Calculated properties

- TaC (space group P-62m), under biaxial strain of -3% in the (10-10) plane: GGA-PBEsol volume 11.7 Å³ per atom [measured: unstrained TaC (Fm-3m): volume = 11.04 Å³/atom (diffraction)]